Within PET-OMAD-S (machine-learned potential), Be12Ti (I4/mmm) is found to have a formation enthalpy of -0.15 eV per atom. ZrMg2 (Fd-3m) was studied in GGA-PBEsol, where its density equals 3.599 g/cm3, its mean nearest-neighbour (NN) spacing equals 2.999 Å, its cell parameter a equals 8.022 Å and its average of the 16 shortest interatomic distances from the Zr site equals 3.363 Å. Within optB88-vdW, HfZr4N5 (R-3m) is found to have a formation enthalpy of -2.20 eV per atom. MnO2 (P42nm, no. 102) (under uniaxial strain of +1% in the [110] direction) was studied in GGA-PBE, where its V/N equals 9.5 Å³/atom. In experiments on unstrained MnO2 (P42/mnm), the volume is 9.25 Å³/atom (diffraction). ordered Cd0.2Zn0.8Te (R3m, no. 160) was studied in Stillinger-Weber (force field), where its elastic constant C44 equals 17.44 GPa. Within WC, TaNbC (Pm, no. 6) is found to have an average DOS within approximately ±0.4 eV of the Fermi level of 0.389 states/eV per atom. Within GGA-PBEsol, ordered Sn0.25Ge0.375Si0.375 (Cm, no. 8) is found to have a formation enthalpy of 0.07 eV per atom. Within AM05, W3Ag (P2/m, no. 10) ((010) in-plane biaxial strain of +1%) is found to have a V/N of 16.1 Å³/atom. Within GGA-PBEsol, Na4AgF3Br2 (Immm) (-1% uniaxial strain along [010]) is found to have a cell parameter a of 3.598 Å, a unit-cell parameter b of 5.414 Å, a length of lattice vector c of 18.61 Å, a density of 3.816 g/cm3, a mean nearest-neighbour (NN) spacing of 2.450 Å and a minimum first-shell distance around Br of 2.742 Å. Within r²SCAN, TaMo3C4 (Pm-3m, no. 221) (at the lattice parameters of TaTi3C4) is found to have an average DOS within approximately ±0.2 eV of the Fermi level of 0.506 states/eV per atom, a shear modulus (VRH average) of 190.6 GPa, an isotropic Young's modulus in the Voigt–Reuss–Hill (VRH) scheme of 487.0 GPa, an elastic constant C11 of 726.5 GPa, an elastic constant C12 of 185.2 GPa and an elastic constant C44 of 150.2 GPa. Na2AgI3 (P-3m1, no. 164) was studied in GGA-PBEsol, where its elastic constant C13 equals 17.65 GPa, its elastic constant C33 equals 32.89 GPa, its elastic constant C44 equals 12.31 GPa, its Poisson's ratio (Voigt–Reuss–Hill average) equals 0.319, its aggregate compressional wave velocity V_P equals 2.752 km/s and its polycrystalline transverse sound velocity equals 1.420 km/s. ordered Ge0.125Sn0.875 (P-43m, no. 215) (under uniaxial strain of -1.6% in the [110] direction) was studied in SCAN, where its V/N equals 33.3 Å³/atom. Within DFT-LDA, Li5GaN2Te (P4/mmm, no. 123) (remark: doubtful) is found to have an electron band mass of 0.20 mₑ. Within GGA-PBEsol, Cs2AuSbBr6 (P4/mmm, no. 123) is found to have a calculated electronic band gap of 0.00 eV. Sr2HfTiO6 (Amm2, no. 38) ((001) in-plane biaxial strain of -1%) was studied in GGA-PBE (remark: doubtful), where its electron band mass equals 2.68 mₑ. Pb3SeTe2 (C2/c, no. 15) was studied in GGA-PBEsol, where its total energy with respect to the Immm-ordered phase equals -0.194 meV per atom. 8H-SiC ((10-10) in-plane biaxial strain of +3%) was studied in GGA-PBEsol, where its electron band mass equals 0.38 mₑ. In the lab, unstrained SiC (α, P63mc) shows an electron mass of 0.6 m_e (averaged effective mass). GaAl2As3 (P3m1) (+2.4% biaxial strain in the (0001) plane) was studied in GW (G0W0@PBE), where its calculated minimum vertical band gap equals 1.261 eV. Within r²SCAN, Sn4S2SeTe (C2/m, no. 12) ((100) in-plane biaxial strain of -0.5%) is found to have a V/N of 26.9 Å³/atom. Within GGA-PBEsol, BiFeO3 (R3m, no. 160) is found to have a cell parameter a of 5.437 Å, a length of lattice vector c of 6.894 Å, a density of 8.831 g/cm3 and a mean nearest-neighbour (NN) spacing of 1.989 Å. In experiments on BiFeO3 (phase not stated), the density is 8.38 g/cm³ (ceramic, X-ray density, nominal composition, minor impurity phases present, X-ray diffraction). Zr4CN3 (R-3m, no. 166) ((0001) in-plane biaxial strain of -1.2%) was studied in GGA-PBEsol, where its cell parameter a equals 3.204 Å, its length of lattice vector c equals 32.06 Å, its density equals 7.322 g/cm3, its mean nearest-neighbour (NN) spacing equals 2.273 Å, its minimum first-shell distance around N equals 2.268 Å and its distance from N to its farthest first-shell neighbor equals 2.309 Å. ordered W0.875Mo0.125 (P-4m2, no. 115) (under uniaxial strain of +0.8% in the [001] direction) was studied in GGA-PBE, where its cell parameter a equals 5.076 Å, its length of lattice vector c equals 5.105 Å, its density equals 17.45 g/cm3, its mean nearest-neighbour (NN) spacing equals 2.616 Å, its minimum first-shell distance around W equals 2.538 Å and its distance from W to its farthest first-shell neighbor equals 3.128 Å. Pb3Sn (C2/m, no. 12) was studied in r²SCAN (remark: doubtful), where its average band velocity magnitude at E_F equals 11.97 10⁵ m/s. Within GGA-PBEsol, Pb2ZrSnSe6 (Cm, no. 8) is found to have a cell parameter a of 12.74 Å, a unit-cell parameter b of 8.654 Å, a length of lattice vector c of 5.689 Å, a density of 5.856 g/cm3, a mean nearest-neighbour (NN) spacing of 2.591 Å and an angle between the a and c axes of the conventional cell of 96.87 degrees. ordered InP0.5As0.5 (P-4m2, no. 115) (pressurized to 4 GPa) was studied in GFN1-xTB (tight binding) (remark: without LO-TO splitting), where its maximum zone-center phonon frequency (no LO-TO splitting) equals 363 cm⁻¹. Within PBE+D3(BJ), W2MoSnS8 (P-6m2) is found to have a formation enthalpy of -0.70 eV per atom. ordered W0.5Mo0.5 (Cmmm, no. 65) (+2% (100) biaxial strain, out-of-plane dimension fixed) was studied in EAM (force field), where its strain-induced change in total energy equals 26.13 meV per atom and its ⟨σ_∥⟩ (tension positive) equals 12.64 GPa. Within SevenNet-l3i5 (machine-learned potential), La2MnSiO6 (P-1, no. 2) (remark: not the ground state) is found to have a lowest q = 0 optical phonon frequency ν_opt (minus sign if imaginary) of 80.12 cm⁻¹. ordered In0.25Al0.75P (Pm, no. 6) (pressurized to 0.5 GPa) was studied in PW91, where its calculated electronic band gap equals 1.56 eV. Within optB88-vdW, Sn2GeSeTe2 (P-3m1) is found to have a calculated minimum vertical band gap of 0.250 eV. Ag2SiTeO6 (R3, no. 146) was studied in DFT-LDA, where its hole effective mass (harmonic mean over directions) equals 1.718 mₑ. orthorhombic GeS (Pnma, no. 62) ((100) in-plane biaxial strain of +2.4%) was studied in GW (G0W0@PBE), where its calculated electronic band gap equals 1.78 eV. Measurements on unstrained GeS (Pnma) find a band gap of 1.6 eV.